First-principles data

Calculations on trigonal O1 Si6 (P-31c, No. 163) (lattice fixed to that of Ge6O) with DFT-PBE yield a density of states within about 0.4 eV of the Fermi energy of 0.464 states/eV per atom.

Calculations on pyrite-type iridium oxide with DFT-PBEsol yield a density of states within about 0.4 eV of the Fermi energy of 0.612 states/eV per atom, a polycrystalline shear modulus in the Voigt-Reuss-Hill approximation of 153.6 GPa, a VRH Young's modulus of 398.4 GPa, an elastic modulus C11 of 499.2 GPa, an elastic modulus C12 of 241.9 GPa and an elastic modulus C44 of 172.8 GPa.

With DFT-PBEsol, we obtain for hexagonal Co2 Li1 (P63/mmc, No. 194) (spin-paired calculation) (remark: doubtful) a density of states within about 0.4 eV of the Fermi energy of 1.602 states/eV per atom.

Calculations on Pu2C3-type lanthanum sesquicarbide (uniaxially strained by -1.5% along [111]) with DFT (LDA) (remark: doubtful: the cells may differ in a second way, such as a distortion that only some of them made, so their differences needn't come from the stated change) yield a density of states within about 0.4 eV of the Fermi energy of 0.587 states/eV per atom.

Calculations on Ti2TaNbCo8 (R3m) (at 5 GPa) with DFT-PBE yield a density of states within about 0.4 eV of the Fermi energy of 1.431 states/eV per atom.

With r2SCAN+D3(BJ), we obtain for orthorhombic silver(II) fluoride ((001) biaxial strain, ε_∥ = +3%, ε_⊥ = 0) a density of states within about 0.4 eV of the Fermi energy of 0.448 states/eV per atom, an E(ε) − E(0) of 10.86 meV per atom and an average in-plane stress (tensile positive) of 4.625 GPa.

With DFT (LDA), we obtain for monoclinic Ag1 Al1 Mo12 Pt2 (P2/m, No. 10) a density of states within about 0.4 eV of the Fermi energy of 0.842 states/eV per atom.

With WC, we obtain for Ta3TiSi8 (C222) a density of states within about 0.4 eV of the Fermi energy of 0.314 states/eV per atom.

Calculations on trigonal Re1 S2 Se6 W3 (P3m1, No. 156) with rSCAN yield a density of states within about 0.4 eV of the Fermi energy of 0.233 states/eV per atom.

Calculations on Nb2Se3Te (P3m1) with DFT (LDA) (remark: doubtful) yield a density of states within about 0.4 eV of the Fermi energy of 0.778 states/eV per atom.

With PBE+D3(BJ), we obtain for TaMo3S8 (P-6m2) (+4.5% uniaxial strain along [0001], other dimensions held) a density of states within about 0.4 eV of the Fermi energy of 0.174 states/eV per atom, an E(ε) − E(0) of 5.464 meV per atom and a uniaxial stress (tension positive) of 1.919 GPa.

With r2SCAN+rVV10, we obtain for WV3SeTe7 (Pm) (on the lattice of WMo3SeTe7) a density of states within about 0.4 eV of the Fermi energy of 0.699 states/eV per atom.

Calculations on triclinic C4 Ta3 W1 (P-1, No. 2) (C2/m ordered phase, 42% dissimilar pairs) with DFT-PBE yield a density of states within about 0.4 eV of the Fermi energy of 0.336 states/eV per atom and a configurational energy relative to the ordered C2/m structure containing 46% unlike pairs of 1.797 meV per atom.

Calculations on monoclinic Ge2 Si6 Ta1 Ti2 V1 (C2, No. 5) (uniaxially strained by -1% along [010]) with DFT-PBEsol yield a density of states within about 0.4 eV of the Fermi energy of 0.323 states/eV per atom, an E(ε) − E(0) of 1.447 meV per atom and a uniaxial stress (tension positive) of -3.245 GPa.

Calculations on monoclinic Hf1 Nb1 O8 W2 (P2/m, No. 10) with DFT-PBEsol yield a density of states within about 0.4 eV of the Fermi energy of 0.447 states/eV per atom.

With PBE+D3(BJ), we obtain for tetragonal Bi2 Cu2 Mg1 O8 Sr2 (I4/mmm, No. 139) (pressure: 3 GPa) (remark: doubtful) a density of states within about 0.4 eV of the Fermi energy of 0.163 states/eV per atom.

Calculations on hexagonal Co2 In9 K1 (P6/mmm, No. 191) (-1.5% isotropic strain within the (10-10) plane) with AM05 yield a density of states within about 0.4 eV of the Fermi energy of 0.328 states/eV per atom.

With r2SCAN+rVV10, we obtain for monoclinic S8 Sn2 Ti1 Zr1 (P2/m, No. 10) a density of states within about 0.4 eV of the Fermi energy of 0.093 states/eV per atom.

With DFT-PBEsol, we obtain for W2HfSnSe8 (C2/m) (on the lattice of W2HfSnS8) a density of states within about 0.4 eV of the Fermi energy of 0.426 states/eV per atom.

Calculations on orthorhombic dicobalt phosphide ((100) biaxial strain, ε_∥ = +2.4%, ε_⊥ = 0) with DFT-PBEsol (remark: doubtful) yield a density of states within about 0.4 eV of the Fermi energy of 0.966 states/eV per atom.

Calculations on hexagonal Mg2Ni (P6222) (+1.5% biaxial strain in the (10-10) plane) with DFT (LDA) yield a density of states within about 0.4 eV of the Fermi energy of 0.509 states/eV per atom.

Calculations on Sn (C2/m) (at 0.5 GPa) with DFT-PBE yield a density of states within about 0.4 eV of the Fermi energy of 0.508 states/eV per atom.

Calculations on Pb2HfNbO6 (P4/mmm) (P4/mmm order with 67% unlike pairs) with optB88-vdW yield a density of states within about 0.4 eV of the Fermi energy of 0.405 states/eV per atom.

Calculations on orthorhombic Fe1 Mn1 Ni2 (Pmmm, No. 47) (applied [001]–[010] shear of +1.12%) with DFT-PBEsol yield a density of states within about 0.4 eV of the Fermi energy of 0.963 states/eV per atom, a maximum atom-resolved spin moment of 2.843 Bohr magnetons, an E(ε) − E(0) of 0.661 meV per atom and a τ of 1.751 GPa.

With DFT-PBEsol, we obtain for Sc2Fe17C3 (R-3m) (+2.4% uniaxial strain along [0001]) a density of states within about 0.4 eV of the Fermi energy of 1.033 states/eV per atom, a spin polarization P close to the Fermi level of -7.59 %, a maximum atom-resolved spin moment of 2.352 Bohr magnetons and a uniaxial stress (tension positive) of 6.272 GPa.

With DFT-r2SCAN, we obtain for Sn2Si4C5Ge (Pm) a density of states within about 0.4 eV of the Fermi energy of 0.077 states/eV per atom.

In the lab, CoS2 (Pa-3) shows an ordered moment of 0.85 μB (for Co, neutron diffraction). Calculations on cubic cobalt disulfide (Pa-3, No. 205) with DFT-PBEsol yield a density of states within about 0.4 eV of the Fermi energy of 0.576 states/eV per atom, a spin polarization P close to the Fermi level of 23.31 % and a maximum atom-resolved spin moment of 0.706 Bohr magnetons.

With DFT-PBEsol, we obtain for hexagonal N2 Ta1 Zr1 (P-6, No. 174) a density of states within about 0.4 eV of the Fermi energy of 0.413 states/eV per atom.

With DFT-PBE, we obtain for MnFeTi4O8 (F-43m) (-2% biaxial strain in the (001) plane) a density of states within about 0.4 eV of the Fermi energy of 0.583 states/eV per atom, a spin polarization P close to the Fermi level of -48.79 % and a maximum atom-resolved spin moment of 4.219 Bohr magnetons.

With DFT (LDA), we obtain for NbMo3S4Se4 (P3m1) a density of states within about 0.4 eV of the Fermi energy of 0.215 states/eV per atom.

With DFT-PBEsol, we obtain for trigonal Se2 Ta1 Te2 W1 (P3m1, No. 156) (-1.5% isotropic strain within the (0001) plane) (remark: doubtful) a density of states within about 0.4 eV of the Fermi energy of 0.481 states/eV per atom.

With DFT-r2SCAN, we obtain for HfIr3Rh3As4 (Amm2) a density of states within about 0.4 eV of the Fermi energy of 0.474 states/eV per atom.